Be2HgZnS4 [P3m1] by PBEsol+U -> calculated minimum direct band gap 1.019 eV
MoSi2C3 [I-4m2] by PBEsol -> atomic volume 11.2 Å³ per atom
Ta<sub>2</sub>NbAsB<sub>2</sub> [Amm2] by r2SCAN -> atomic volume 14.4 Å³ per atom
Na<sub>2</sub>HgSnSe<sub>3</sub>S [P1] by SevenNet-0 (machine-learned potential) -> shear modulus (VRH average) 6.04 GPa, Young's modulus E in the Hill approximation 16.73 GPa, maximum zone-centre vibrational frequency of the computational cell 309.4 cm⁻¹, Na<sub>2</sub>HgSnSe<sub>4</sub>–Na<sub>2</sub>HgSnS<sub>4</sub> mixing energy (I-4 endmembers as reference) 0.401 meV/atom, VRH Poisson's ratio 0.386, longitudinal sound velocity v<sub>l</sub> (polycrystalline) 2.766 km/s
Pb<sub>2</sub>SeTe [P4/nmm], +2.4% biaxial strain parallel to (001) by HSE06 (remark: without LO-TO splitting) -> highest Γ-point phonon frequency 127 cm⁻¹
CaSnPbTe<sub>3</sub> [Imm2] by LDA -> calculated band gap 0.73 eV
SnVS<sub>4</sub> [P2/m] by r2SCAN+D3(BJ) -> DOS within ~0.2 eV of E<sub>F</sub> 0.336 states/eV per atom, spin polarization P close to the Fermi level 86.60 %, largest atomic spin magnetic moment 1.171 μB
ScInAl2N4 [R-3m] by r2SCAN+rVV10 -> electron effective mass m* 0.53 m₀
SnHf<sub>2</sub>SiO<sub>8</sub> [C2/m] by PBEsol -> atomic volume 11.2 Å³ per atom
scheelite-type YAsO<sub>4</sub> [I4<sub>1</sub>/a] by HSE06 -> calculated minimum direct band gap 6.223 eV
Be<sub>2</sub>Mg<sub>2</sub>STe<sub>3</sub> [P-4m2] by MS0 -> atomic volume 25.3 Å³ per atom
Lu<sub>3</sub>N<sub>2</sub> [P-3m1] by r2SCAN -> DOS within ~0.2 eV of E<sub>F</sub> 0.287 states/eV per atom, directionally averaged bare plasma frequency 3.415 eV, ab-plane unscreened plasma frequency 4.005 eV, Drude ħω_p (c-axis component) 1.704 eV, directionally averaged resistivity–mean free path product 21.77 10⁻¹⁶ Ω m², (ρλ)_ab 15.84 10⁻¹⁶ Ω m²
WC-type MoP, applied [11-20]–[0001] shear of +2.4% by HSE06 -> DOS within ~0.2 eV of E<sub>F</sub> 0.288 states/eV per atom, average band velocity magnitude at E<sub>F</sub> 7.876 10⁵ m/s, strain energy 4.848 meV/atom, shear stress 4.598 GPa
SrAg2Se2 [P-3m1] by r2SCAN -> electron effective mass m* 0.14 m₀
Y<sub>2</sub>Pt<sub>3</sub>RhAl<sub>2</sub> [P3m1] by HSE06 (remark: doubtful: it includes the strain energy of another functional's geometry) -> formation enthalpy -1.27 eV per atom
TaZnSi<sub>2</sub> [P4/mmm], constrained to the TaZnAl<sub>2</sub> lattice by rev-vdW-DF2 (remark: doubtful) -> average band velocity magnitude at E<sub>F</sub> 5.193 10⁵ m/s
Cd5ZnSe2Te4 [P3m1] by r2SCAN0 -> calculated minimum direct band gap 2.081 eV
Ca<sub>2</sub>AlNO<sub>2</sub> [Cmc2<sub>1</sub>] by r2SCAN -> lowest zone-center optical phonon frequency (negative if imaginary) 103.4 cm⁻¹, average electronic part of the relative permittivity 3.593, static refractive index n(0) averaged over directions 1.895
TaPtCu [P-6m2] by PBEsol -> B<sub>0</sub> 244 GPa
Sc<sub>3</sub>Al<sub>3</sub>P<sub>2</sub>O<sub>6</sub> [C2/m] by r2SCAN -> average electronic part of the relative permittivity 6.918, static refractive index n(0) averaged over directions 2.630
Zn<sub>3</sub>PtGa<sub>4</sub> [P4/mmm] by vdW-DF2 (remark: doubtful: it relaxed to a cell whose proportions differ from the given one's by over 8%) -> formation enthalpy -0.04 eV per atom
CdInGaSe<sub>2</sub>Te<sub>2</sub> [C2] by HISS -> calculated minimum direct band gap 2.072 eV
CaPbF<sub>6</sub> [Fm-3m], pressure: 4 GPa by PBEsol -> static dielectric constant 6.1
V<sub>4</sub>S<sub>5</sub>Te<sub>3</sub> [P3m1] by PET-OMat-S (machine-learned potential) (remark: doubtful: it includes the strain energy of another functional's geometry) -> formation enthalpy -0.61 eV per atom
WCu [P6<sub>3</sub>/mmc] by PBEsol -> (ρλ)_ab 9.150 10⁻¹⁶ Ω m², c-axis resistivity scaling figure of merit (ρ<sub>0λ</sub>) 6.656 10⁻¹⁶ Ω m²
Sc<sub>2</sub>AuAg [P4/mmm] by MACE-MPA-0 (machine-learned potential) -> shear modulus (VRH average) 36.57 GPa, Young's modulus E in the Hill approximation 94.86 GPa, elastic stiffness coefficient c<sub>11</sub> 115.0 GPa, elastic stiffness coefficient c<sub>12</sub> 61.04 GPa, elastic stiffness coefficient c<sub>13</sub> 60.14 GPa, elastic stiffness coefficient c<sub>33</sub> 108.4 GPa
BeCd2Zn3Te6 [P3m1] by r2SCAN -> formation enthalpy -0.51 eV per atom
LaGaF6 [R-3] by MGGAC -> calculated band gap 8.03 eV
zincblende GaAs [F-43m] by vdW-DF3-opt1 -> atomic volume 22.6 Å³ per atom [lab value: volume = 22.59 Å³/atom (diffraction)]
LaZrNi2 [Amm2] by PBEsol (remark: without LO-TO splitting) -> highest Γ-point phonon frequency 174 cm⁻¹
TiTe<sub>4</sub> [P4/mcc] by PBEsol (remark: without LO-TO splitting) -> highest Γ-point phonon frequency 285 cm⁻¹
IrRhPt<sub>10</sub> [C2/m], +4.5% biaxial strain parallel to (001) by HSE12 -> atomic volume 15.1 Å³ per atom